{"formula": "NaTaO3 (sodium metatantalate)", "sg": "No. 148", "xc": "LDA", "computed smallest direct gap [eV]": 4.736, "observed": "NaTaO3 (perovskite, Pnma): band gap = 4.0 eV (powder, solid-state synthesis at 850 °C)"}
{"formula": "Ta2NbAsO10", "sg": "No. 38", "case": "+3% (001) biaxial strain", "xc": "HSE06@PBE", "computed smallest direct gap [eV]": 4.516}
{"formula": "scandium aluminum nitride (Sc5AlN6)", "sg": "No. 12", "case": "+1% (001) biaxial strain", "xc": "PBE", "computed smallest direct gap [eV]": 0.429}
{"formula": "ordered W0.5Mo0.5O3", "sg": "No. 38", "xc": "HSE06@PBE", "computed smallest direct gap [eV]": 2.514}
{"formula": "GeS (germanium(II) sulfide)", "case": "atomically thin sheet, at the lattice parameters of GeSe", "xc": "PBEsol", "computed smallest direct gap [eV]": 1.520}
{"formula": "rutile tin(IV) oxide", "xc": "PBE0@PBE", "computed smallest direct gap [eV]": 3.051, "observed": "band gap = 3.6 eV (bulk)"}
{"formula": "hexagonal lanthanum(III) oxide", "sg": "No. 164", "xc": "GW (G₀W₀@PBE)", "computed smallest direct gap [eV]": 5.513, "observed": "La2O3 (C-form, Ia-3): optical gap = 5.6 eV (film, onset of strong absorption, UV absorption edge)"}
{"formula": "GeSi2O6", "sg": "No. 21", "case": "ε = +3% along [010], all other strain components zero", "xc": "PBEsol", "computed smallest direct gap [eV]": 4.447}
{"formula": "LiSrP", "sg": "P-62m", "xc": "r²SCAN+rVV10", "computed smallest direct gap [eV]": 1.634}
{"formula": "ZrPtP2Cl2", "sg": "Pm", "xc": "HSE06@PBE", "computed smallest direct gap [eV]": 0.533}
{"formula": "4H-carborundum", "sg": "No. 186", "case": "+1% (0001) biaxial strain, out-of-plane dimension fixed", "xc": "GW (G₀W₀@PBE)", "computed smallest direct gap [eV]": 4.297, "observed": "unstrained SiC (3C, F-43m): smallest direct gap = 6.0 eV (298 K)"}
{"formula": "Pb4Zn2SeTe5", "sg": "Pm", "xc": "PBE0@PBE", "computed smallest direct gap [eV]": 2.074}
{"formula": "α-SnSe", "sg": "Pnma", "case": "+2.25% shear strain between [001] and [100]", "xc": "LDA", "computed smallest direct gap [eV]": 0.654, "observed": "unstrained SnSe (orthorhombic, Pnma): smallest direct gap = 1.2 eV (300 K)"}
{"formula": "Li2RhAlO4", "sg": "P-3m1", "xc": "GW (G₀W₀@PBE)", "computed smallest direct gap [eV]": 2.480}
{"formula": "PbSrZrSnO6", "sg": "No. 216", "case": "at the lattice parameters of BaSrZrSnO6", "xc": "rVV10", "computed smallest direct gap [eV]": 2.993}
{"formula": "ordered Sn0.5Ge2.5N4", "sg": "No. 166", "case": "-2.4% (11-20) biaxial strain", "xc": "HSE06@PBE", "computed smallest direct gap [eV]": 2.740}
{"formula": "zinc-blende SnC", "sg": "F-43m", "case": "+1.6% uniaxial strain along [110]", "xc": "HSE06@PBE", "computed smallest direct gap [eV]": 1.413}
{"formula": "ordered MgBr1.5I0.5", "sg": "No. 156", "case": "uniaxial strain ∥ [11-20]: +3%", "xc": "HSE06@PBE", "computed smallest direct gap [eV]": 3.886}
{"formula": "WMoS2Se2", "sg": "P3m1", "case": "+2% uniaxial strain along [11-20]", "xc": "vdW-DF-cx", "remark": "doubtful: the gap is so narrow that the bands may be crossed or inverted", "computed smallest direct gap [eV]": 0.730, "observed": "WMoS2Se2 (alloy, P63/mmc): optical gap = 1.74 eV (nanostructure, UV-Vis absorbance)"}
{"formula": "Al2PAs", "sg": "P3m1", "xc": "PBEsol", "computed smallest direct gap [eV]": 1.789}
{"formula": "YInSc2Al2N6", "sg": "C2", "case": "+1.6% uniaxial strain along [010]", "xc": "GW (G₀W₀@PBE)", "computed smallest direct gap [eV]": 3.128}
{"formula": "CdMgF4", "sg": "Cmmm", "xc": "PBE", "computed smallest direct gap [eV]": 4.493}
{"formula": "ordered Hf0.6Zr0.4O2", "sg": "No. 139", "case": "-1.5% (001) biaxial strain", "xc": "SCAN", "computed smallest direct gap [eV]": 3.915}
{"formula": "ordered PbS0.5Se0.25Te0.25", "sg": "No. 10", "case": "-1% (001) biaxial strain", "xc": "PBE", "computed smallest direct gap [eV]": 0.275}
{"formula": "Al6P3As2Sb", "sg": "No. 5", "case": "+1.2% shear, axes [010] and [001]", "xc": "HSE06@PBE", "computed smallest direct gap [eV]": 1.779}
{"formula": "ScB2N3", "sg": "No. 42", "xc": "LDA", "computed smallest direct gap [eV]": 1.907}
{"formula": "ordered CuIn0.5Ga0.5O2", "sg": "No. 164", "case": "+2.4% (0001) biaxial strain", "xc": "GW (G₀W₀@PBEsol)", "computed smallest direct gap [eV]": 1.844}
{"formula": "In3GaTe2Se2", "case": "sheet, -2% uniaxial strain in its plane, at right angles to a shortest lattice vector", "xc": "SCAN", "computed smallest direct gap [eV]": 1.582}
{"formula": "lutetium indium oxide (LuInO3)", "sg": "No. 167", "xc": "HSE06", "computed smallest direct gap [eV]": 3.171}
{"formula": "KCl (muriate of potash)", "xc": "r²SCAN+rVV10", "computed smallest direct gap [eV]": 5.826, "observed": "band gap = 8.48 eV (NaCl structure)"}
{"formula": "tin zinc oxide (SnZnO2)", "sg": "No. 8", "xc": "PBE+D3(BJ)", "computed smallest direct gap [eV]": 1.187}
{"formula": "marcasite-type osmium diantimonide", "case": "uniaxial strain ∥ [100]: +1%", "xc": "r²SCAN", "computed smallest direct gap [eV]": 0.945}